Simulation summary

WMoP2Sb2 (space group #8) | rSCAN | volume: 18.1 Å³/atom
HfTiSi2O8 (space group #65), superlattice, 2/2 stacking | DFT-PBE | mean electron effective mass: 0.83 m_e
InGaSSe, ultrathin sheet, two stacked monolayers, same orientation, selenium over hollow sites | RPBE+D3 | theoretical band gap: 1.26 eV
Nb6GaSb (space group P-4m2), 2 + 2 superlattice | DFT-PBE | theoretical band gap: 0.00 eV
M'-YTaO4 (space group P2/c) | DFT-PBEsol | density: 7.630 g/cm³ | mean distance to the nearest neighbour: 1.978 Å | lattice constant a: 5.105 Å | lattice constant b: 5.422 Å | lattice constant c: 5.287 Å | β of the conventional cell: 96.73 °; vs experiment: a = 5.109, c = 5.296 Å (powder, synchrotron X-ray diffraction, on the paper's own axes); YTaO4 (M' monoclinic, P2/c): density 7.55 g/cm³ (lightly doped phosphor)
PbCdSeS (space group R3m) | DFT-r2SCAN | theoretical band gap: 0.95 eV
InTe, sheet | r2SCAN+D3(BJ) | electron affinity: 3.71 eV
ScSbSe2Te, sheet | DFT (LDA) (remark: doubtful) | electron affinity: 4.05 eV
InS (indium monosulfide), ultrathin sheet | DFT-r2SCAN | electron affinity: 4.33 eV
zinc-blende SiGe (space group F-43m), 1 + 1 superlattice | LAK | shear modulus (Hill average): 65.43 GPa | Young's modulus (Hill average): 154.5 GPa
3C-aluminum nitride | DFT-PBEsol | volume: 10.5 Å³/atom; vs experiment: AlN (P63mc): volume 10.43 Å³/atom (diffraction)
CrMoN2 (space group #156), superlattice, 2/2 stacking | SevenNet-0 (machine-learned potential) | volume: 9.7 Å³/atom
ceria (CeO2) (space group Fm-3m) | DFT-PBEsol | formation energy: -3.50 eV/atom; vs experiment: formation enthalpy -1088.7 kJ/mol (cerianite, 298.15 K)
HfZrCoP (space group #2), superlattice, 2/2 stacking | MACE-MPA-0 (machine-learned potential) | formation energy: -0.94 eV/atom
NbWGeSi3 (space group #8) | DFT-PBEsol | formation energy: -0.43 eV/atom
K2PtSeS (space group #59), superlattice, 2/2 stacking | PET-MAD-S 1.6 (machine-learned potential) | shear modulus (Hill average): 20.31 GPa | Young's modulus (Hill average): 50.81 GPa | Poisson's ratio (Hill average): 0.251 | longitudinal speed of sound in a polycrystal: 3.505 km/s | transverse speed of sound in a polycrystal: 2.021 km/s | elastic Debye temperature: 226.4 K
Pt2Ni2GeSi3 (space group #6) | PET-OMat-S (machine-learned potential) | volume: 14.1 Å³/atom
HfZrNb2N4 (space group Pmc21), 2 + 2 superlattice | PET-OMat-S (machine-learned potential) | formation energy: -1.41 eV/atom
TiSnO4 (space group #119), superlattice, 1/1 stacking | DFT-PBEsol | volume: 12.7 Å³/atom
Pt2Pd3 (space group Immm) | DFT-r2SCAN (remark: doubtful) | density of states within about 0.4 eV of the Fermi level: 1.524 states/eV per atom
GeBiSbS4, ultrathin sheet, 180°-twisted bilayer, S-on-Ge stacking | rev-vdW-DF2 | lattice constant a: 3.897 Å | mean distance to the nearest neighbour: 2.679 Å | height between the outermost atoms: 22.93 Å | spacing of the two layers' centres: 12.86 Å
Bi2Te2S, ultrathin sheet | r2SCAN+D3(BJ) | lattice constant a: 4.244 Å | mean distance to the nearest neighbour: 3.016 Å | height between the outermost atoms: 7.047 Å
Bi2S3 (bismuth sulfide), ultrathin sheet, parallel-stacked bilayer with S directly above non-interfacial S | r2SCAN+D3(BJ) | theoretical smallest direct gap: 1.135 eV
SiGeC6 (space group #115), superlattice, 1/1 stacking | GFN1-xTB (tight binding) | hole mass (harmonic mean over directions): 0.746 m_e | shear modulus (Hill average): 209.4 GPa | Young's modulus (Hill average): 510.5 GPa | elastic constant C11: 576.1 GPa | elastic constant C12: 89.73 GPa | elastic constant C13: 199.8 GPa
Mg3Zn3S2Se4 (space group #115), superlattice, 1/1 stacking | WC (remark: doubtful: it includes the strain energy of another functional's geometry) | formation energy: -0.99 eV/atom
MoTe2 (molybdenum ditelluride), ultrathin sheet, bilayer, parallel stacking, Te over Te | DFT (LDA) | electron affinity: 3.97 eV
RbLiS (space group #129) | PET-OMat-S (machine-learned potential) | volume: 24.1 Å³/atom; vs experiment: volume 23.67 Å³/atom (diffraction)
Ag3Au3InSn (space group #156), superlattice, 2/2 stacking | DFT-r2SCAN | volume: 18.7 Å³/atom
cubic barium metaplumbate | LDA (VWN) (remark: doubtful) | density of states within about 0.4 eV of the Fermi level: 0.142 states/eV per atom
Ta2MoWN4 (space group P-6m2), 1 + 1 superlattice | DFT-r2SCAN | density of states within about 0.4 eV of the Fermi level: 0.413 states/eV per atom
CdI2 (cadmium iodide), ultrathin sheet | DFT-r2SCAN | electron affinity: 3.73 eV
LuSbN2F2 (space group #115) | PET-MAD-S 1.6 (machine-learned potential) | volume: 12.7 Å³/atom